When a PdY2As2(11-20) slab in P6_3mc, No. 186 (film thickness 4.2 Å) is calculated with HISS, the calculated smallest direct gap is 1.534 eV.
When GaHf6P2 in P-62m, No. 189 is calculated with GGA-PBEsol, the volume is 18.0 Å³/atom.
When a PtPdGe(11-20) slab in P3m1, No. 156 (film thickness 4.1 Å) is calculated with r²SCAN, the mean distance to the nearest neighbour is 2.436 Å, the distance between the film's outermost nuclei is 2.837 Å and the shortest distance between two atoms is 2.413 Å.
When YUO4 in I41/amd is calculated with r²SCAN, the largest spin moment on one atom is 1.095 μB.
We ran r²SCAN+D3(BJ)-ATM on a CuScY(110) slab in I4mm, No. 107 (film thickness 11.7 Å) and found that its surface energy is 1.27 J/m2.
We ran v2-sregTM on a C14 Laves phase Cd2Ca(10-10) slab (film thickness 10.3 Å) and found that its work function is 3.24 eV.
We ran r²SCAN on MnCaBaTe3 in Cmcm, No. 63 (remark: not the ground state) and found that its largest spin moment on one atom is 4.457 μB.
When the (11-20) surface of Ti2AlC in R3m (6.1 Å film) is calculated with HISS, the calculated band gap is 0.00 eV. Measurements on bulk Ti2AlC (MAX phase) find a band gap of 0 eV (metallic, no gap).
When Al4Ga3InN2P6 in Cm, No. 8 is calculated with MACE-MPA-0 (machine-learned potential), the volume is 19.1 Å³/atom.
When the neutral Sb vacancy in double perovskite AlSr2SbO6 (calculated in a cell of 40 atoms) is calculated with GGA-PBEsol (remark: doubtful: the moment doesn't fit the electron count, so bands are partly filled on this k-mesh), the calculated widest gap near the Fermi level is 2.668 eV and the calculated gap between filled and empty levels is 0.000 eV.
When an Au dopant on a Pt site (site 1 of 5) in Zn3Pt12Nb in P4/mmm, No. 123 (site fraction 1/24) is calculated with GGA-PBEsol, the substitution energy is 0.97 eV.
We ran r²SCAN+D3(BJ) on a nanosheet of zirconium disulfide in R-3m, No. 166 (1-layer) and found that its mean electron effective mass is 0.53 m_e.
When an Au5Ta(110) slab in C2/m, No. 12 (film thickness 11.1 Å) is calculated with HSE, the work function is 4.94 eV.
When HgZnCd6S6Te2 in P1, No. 1 is calculated with HSE, the energy of mixing from Cd3ZnS3Te and Cd3HgS3Te in the Cm structure is -0.993 meV/atom.
When cobalt phosphosulfide in Pca2_1, No. 29 is calculated with r²SCAN, the formation energy is -0.63 eV/atom.
We ran GGA-PBEsol on a neutral B interstitial defect in Ti3Zr3Ge2P in P-62m, No. 189 (calculated in a cell of 27 atoms) and found that its density of states within about 0.4 eV of the Fermi level is 0.541 states/eV per atom.
We ran HISS on the (0001) surface of Ni in R-3m (12.0 Å film) (remark: doubtful: it includes the strain energy of another functional's geometry) and found that its surface energy is 1.20 J/m2. In the lab, Ni (Fm-3m) shows a mean surface energy of 2.385 J/m² (high temperature, printed temperature unit doubtful).
We ran optPBE-vdW on Ir4Mo11Ta in P1, No. 1 (distant pair) and found that its density of states within about 0.4 eV of the Fermi level is 1.042 states/eV per atom.
When a N dopant on an O site in a sheet of tin monoxide (doped with 5.56% nitrogen) is calculated with GGA-PBEsol, the density of states within about 0.4 eV of the Fermi level is 0.159 states/eV per atom.
When IrFe2 in C2/m, No. 12 is calculated with GGA-PBEsol (remark: doubtful: it relaxed to a cell whose proportions differ from the given one's by over 8%; without LO-TO splitting), the highest zone-center phonon frequency is 311 cm-1.
When Ba4Sn11Ge in Imm2 is calculated with GGA-PBEsol, the density of states within about 0.4 eV of the Fermi level is 0.466 states/eV per atom, the shear modulus (Hill average) is 25.90 GPa, the Young's modulus (Hill average) is 64.33 GPa, the highest zone-centre vibration of the computed cell is 161.5 cm⁻¹, the energy of mixing from BaGe3 and BaSn3 in the I4/mmm structure is 5.232 meV/atom and the Poisson's ratio (Hill average) is 0.242.
We ran r²SCAN+SOC on a P dopant on a C site (next to 3 Ta and 3 V) in VNbTaC2 in R3m, No. 160 (site fraction 1/14) and found that its density of states within about 0.4 eV of the Fermi level is 0.454 states/eV per atom.
When Zn substituting for Mg (next to 1 Ca and 11 Mg) in CaMg8 in I4/mmm (1 in 24) is calculated with optPBE-vdW, the substitution energy is -0.13 eV.
We ran HSE12s on the (001) surface of K2MgH4 in I4/mmm (13.4 Å film) and found that its calculated smallest direct gap is 3.582 eV.
When an In4RhSc5(110) slab in P4/mmm, No. 123 (film thickness 8.9 Å) is calculated with LDA, the work function is 3.56 eV.
We ran PET-OMat-S (machine-learned potential) on W3TaN4 in P-6m2, No. 187 (remark: without LO-TO splitting) and found that its highest zone-center phonon frequency is 471 cm-1.
We ran r²SCAN on a (0001) thin film of CuPt2 (around 13 Å in thickness) and found that its density of states within about 0.2 eV of the Fermi level is 0.892 states/eV per atom.
We ran GGA-PBEsol on a MoNb2(001) slab in I4/mmm, No. 139 (film thickness 19.4 Å) and found that its work function is 3.88 eV.
We ran GGA-PBEsol on ZnCsAs in P-6m2, No. 187 and found that its elastic constant C13 is 8.43 GPa, its elastic constant C33 is 52.70 GPa, its elastic constant C44 is 13.64 GPa, its Poisson's ratio (Hill average) is 0.232, its longitudinal speed of sound in a polycrystal is 3.493 km/s and its transverse speed of sound in a polycrystal is 2.062 km/s.
We ran r²SCAN on In2SrP2 in C2/m, No. 12 and found that its volume is 26.5 Å³/atom. In the lab, In2SrP2 (P63/mmc) shows a volume of 25.86 Å³/atom (90 K, diffraction).
We ran SevenNet-0 (machine-learned potential) on In5PAs4 in Imm2 and found that its bulk modulus is 44 GPa.
When an Al4PAs3(11-20) slab in P3m1, No. 156 (film thickness 7.9 Å) is calculated with SCAN+rVV10 (remark: doubtful: it includes the strain energy of another functional's geometry), the surface energy is 0.91 J/m2.